First-principles data

r²SCAN+rVV10 predicts that ordered HgBr0.5Cl0.5 (P2_13, No. 198) has a mean atomic volume of 34 A^3/atom.

r²SCAN+rVV10 gives ZrGeTe4 (Cmc21) a mean atomic volume of 30 A^3/atom. Measurements on it find a volume of 29.04 Å³/atom (150 K, diffraction).